Computed values

| compound | space group | case | method | remark | result | lab value |
|---|---|---|---|---|---|---|
| L10 NiFe | P4/mmm | -0.75% biaxial strain in the (001) plane | PBEsol | - | out-of-plane strain normal to (001) 0.760 % | - |
| LiHgPO4 | Pnma | - | PBE0@PBE | - | theoretical energy gap 4.08 eV | - |
| tetragonal BaTiO3 | P4mm | -4.5% uniaxial strain along [001], other dimensions held | LDA | - | electron effective mass m* 0.57 m0 | unstrained BaTiO3 (P4mm): electron mass 6.5 m_e |
| SiGe | Pmma | +1.2% uniaxial strain along [001] | GFN1-xTB (tight binding) | without LO-TO splitting | top zone-centre optical mode 428 cm⁻¹ | Si0.5Ge0.5 (diamond-type random alloy, Fd-3m): highest zone-centre phonon 490 cm⁻¹ (film, 300 K, Raman scattering) |
| WSeTe | - | nanosheet | HSE06 | doubtful | electron affinity (EA) 3.68 eV | - |
| Sr2AlSbO6 | Fm-3m | +1.5% uniaxial strain along [110] | LAK | - | volume per atom 12.0 Å^3/atom | - |
| millerite (nickel sulphide) | - | - | PBE | - | mean density of states in a window of roughly ±0.2 eV centred on EF 0.514 states/eV per atom; total-energy difference E − E_P-3m1 -93.27 meV per atom | - |
| beta-zirconium nitride iodide | - | (0001) plane strained biaxially by -1% | PBE+D3(BJ) | - | theoretical minimum direct band gap 1.724 eV | - |
| YSc2Al2N5 | R-3m, #166 | - | PET-OMat-S (machine-learned potential) | - | bulk elastic modulus 195 GPa | - |
| Ti2CN | P-3m1 | +0.75% uniaxial strain along [0001] | GFN1-xTB (tight binding) | - | volume per atom 9.7 Å^3/atom | - |
| LuNiP | F-43m | - | r2SCAN | - | elastic constant C44 47.53 GPa; Poisson's ratio (Hill) 0.313; longitudinal wave speed cL in a polycrystal 4.761 km s⁻¹; speed of sound (shear waves, polycrystal) 2.486 km s⁻¹; elastic Debye temperature θD 325.0 K | - |
| ZnGaPS | R3m, #160 | (0001) plane strained biaxially by -0.5% | PBEsol | - | total energy per atom referenced to zero strain 0.660 meV per atom; half-trace of the in-plane stress tensor (compression negative) -0.906 GPa | - |
| ordered Hf0.75Zr0.25O2 | C2/c, #15 | - | LDA | doubtful: it includes the strain energy of another functional's geometry | energy per atom referenced to the Amm2 atomic arrangement 0.043 meV per atom | - |
| ordered Sn0.25Ge0.75 | P-4m2, #115 | (100) plane strained biaxially by -1% | GFN1-xTB (tight binding) | without LO-TO splitting | top zone-centre optical mode 235 cm⁻¹ | - |
| MgSc2GeO6 | P21/c, #14 | - | PBEsol | - | electron effective mass m* 1.56 m0 | - |
| Ru5Pt3 | P-6m2, #187 | (0001) plane strained biaxially by +2% | vdW-DF-C09 | - | mean density of states in a window of roughly ±0.2 eV centred on EF 1.177 states/eV per atom | - |
| CuZn | Pm-3m, #221 | constrained to the AgZn lattice | PBEsol | - | mean density of states in a window of roughly ±0.2 eV centred on EF 0.278 states/eV per atom; average electron speed at the Fermi level 13.11 10⁵ m/s | - |
| ordered In0.625Ga0.375Te0.375Se0.625 | Cm, #8 | -2% axial strain in the [010] direction | SevenNet-l3i5+D3(BJ) (machine-learned potential) | - | total energy per atom referenced to zero strain 1.489 meV per atom; uniaxial stress (tension positive) -0.794 GPa | - |
| ZrCd | P4/nmm, #129 | - | LDA | - | mean density of states in a window of roughly ±0.2 eV centred on EF 0.726 states/eV per atom; average electron speed at the Fermi level 4.030 10⁵ m/s | - |
| collapsed tetragonal CaFe2As2 | I4/mmm | - | PBEsol | - | volume per atom 15.7 Å^3/atom | - |
| ordered In0.2Ga0.4Al0.4Sb | R3m, #160 | +3.6% shear, axes [11-20] and [1-100] | RPBE | doubtful: the gap is so narrow that the bands may be crossed or inverted | theoretical energy gap 0.13 eV | - |
| ordered Ge0.5Si0.5O2 | P21, #4 | (001) plane strained biaxially by -1.6% | rigid-ion Morse (force field) | - | volume per atom 17.3 Å^3/atom | - |
| ThCu2Ge2 | I4/mmm, #139 | - | r2SCAN+SOC | doubtful: it includes the strain energy of another functional's geometry | enthalpy of formation -0.52 eV per atom | - |
| Pb3CdTe4 | Imma, #74 | -2.4% (100) biaxial strain, out-of-plane dimension fixed | r2SCAN | - | mean NN distance 3.033 Å; minimum first-shell distance around Pb 3.087 Å; longest Pb bond length in the first coordination shell 3.271 Å | - |
| ordered Cd0.5Zn0.5SnO3 | R3, #146 | - | PBE | - | theoretical minimum direct band gap 1.172 eV | - |
| Au2Cu2In3Sn | Pmm2, #25 | - | r2SCAN | - | mean density of states in a window of roughly ±0.2 eV centred on EF 0.311 states/eV per atom | - |
| Zr6NiZn | Pm-3, #200 | +0.8% axial strain in the [111] direction | PET-MAD-S 1.6 (machine-learned potential) | - | total energy per atom referenced to zero strain 0.386 meV per atom; uniaxial stress (tension positive) 0.742 GPa | - |
| NbSnS2Se2 | P3m1 | - | r2SCAN | doubtful: it includes the strain energy of another functional's geometry | enthalpy of formation -0.72 eV per atom | - |
| CuPt-ordered GaAlAs2 | R3m | -3% uniaxial strain along [0001] | GFN1-xTB (tight binding) | - | lowest ω_opt(Γ) (< 0 if imaginary) 39.02 cm⁻¹ | - |
| Fe2P-type dipalladium silicide | - | uniaxial [1-100] strain of +2.4%, laterally clamped | PBEsol | - | mean density of states in a window of roughly ±0.2 eV centred on EF 0.211 states/eV per atom; total energy per atom referenced to zero strain 6.381 meV per atom; uniaxial stress (tension positive) 5.937 GPa | - |
| AlPN2 | Amm2, #38 | - | PBE+D3(BJ) | - | crystallographic density Dx 3.037 g/cm^3; mean NN distance 1.747 Å; unit-cell edge length a 5.789 Å; lattice parameter b 3.366 Å; c 14.48 Å; avg. NN distance at the P site (3 neighbors) 1.737 Å | - |
| HSnPO3 | - | nanosheet, +1.5% in-plane uniaxial strain perpendicular to the shortest lattice vector | r2SCAN | - | electron effective mass m* 1.58 m0 | - |